Simulation summary

MS0 predicts that a neutral Ga interstitial (Ga(i)) in Ga5Al3P3As5 [P3m1, No. 156] (48-atom cell) (remark: doubtful) has a net spin magnetic moment per cell of 0.374 μ_B and a max. atomic spin moment ms of 0.024 μ_B.
HSE06 predicts that a slab cut parallel to the (100) plane of SrMgAg (about 9 Å thick (on the ordered crystal's own axes), with Cd for the outermost Ag) has a calculated energy gap of 0.0 eV.
HSE06 gives CuZnP2O7 [C2, No. 5] (remark: doubtful) a calculated width of the largest electronic gap close to EF of 3.523 eV.
PBEsol gives a (110)-oriented Zr8N2O3 surface [C2/m, No. 12] (5.5 Å film) an electronic DOS in a window of about ±0.2 eV centered on the Fermi energy of 0.885 states/eV per atom.
HSE06 predicts that a (100)-oriented VRh2Pt surface [Ama2, No. 40] (6.5 Å film) has an electronic DOS in a window of about ±0.2 eV centered on the Fermi energy of 0.812 states/eV per atom.
r2SCAN+D3(BJ) gives a neutral Zn interstitial (Zn(i)) in La6PtZn5 [C2/m, No. 12] (36-atom cell, from the pure elements) a formation energy of 0.5 eV.
PBEsol predicts that a substitutional Hf impurity at the Sc site (HfSc) in ScNiZn4 [Pmma, No. 51] (1 in 4) has a substitutional energy of 0.5 eV.
HSE06 predicts that a (110) film of HfCu2In (about 9 Å thick, with Ni for the outermost Cu) has a vacuum work function of 4.1 eV.
r2SCAN+rVV10 gives a substitutional Ga impurity at the Sb site (GaSb) in NbSiSb [P4/nmm, No. 129] (1 in 8) an electronic DOS in a window of about ±0.4 eV centered on the Fermi energy of 0.240 states/eV per atom.
r2SCAN gives a neutral Ge-on-Te antisite (GeTe) in a sheet of GeTe (36-atom cell) a calculated width of the largest electronic gap close to EF of 0.484 eV and a calculated energy of the lowest unoccupied state relative to the highest occupied state of 0.045 eV.
r2SCAN predicts that a substitutional Ge impurity at the As site (GeAs) (next to 1 Al and 3 Ga) in Ga5AlN3As3 [P31m, No. 157] (1 in 9) has a unit cell dimension a of 6.141 Å, a lattice parameter c of 6.040 Å, a ⟨dNN⟩ (dopant site, 4-fold coordination) of 2.363 Å and a relative change in volume per atom of -0.411 %.
HISS gives a (010)-oriented Ga2Al2NP3 surface [Cm, No. 8] (7.3 Å film) a conduction band minimum below the vacuum level of 3.6 eV.
GAM gives Al substituting for Si in HfWSi [Pnma] (1 in 8) an electronic DOS in a window of about ±0.4 eV centered on the Fermi energy of 0.360 states/eV per atom.
PBEsol gives a neutral Mn vacancy defect (VMn) in TiMn2Sb [Fm-3m, No. 225] (32-atom cell) an electronic DOS in a window of about ±0.4 eV centered on the Fermi energy of 0.837 states/eV per atom, a near-EF spin polarization of -53.44 %, a net spin magnetic moment per cell of 8.439 μ_B and a max. atomic spin moment ms of 1.511 μ_B.
r2SCAN+rVV10 predicts that a (110)-oriented Hf5NbRu4 surface [P4/mmm, No. 123] (9.1 Å film) has a vacuum work function of 4.4 eV.
PBEsol+D3(BJ) gives half-Heusler LiMgN a calculated width of the largest electronic gap close to EF of 2.386 eV and a calculated energy of the lowest unoccupied state relative to the highest occupied state of 2.386 eV. In experiments on LiMgN (alloy, Fm-3m), the band gap is 3.3 eV.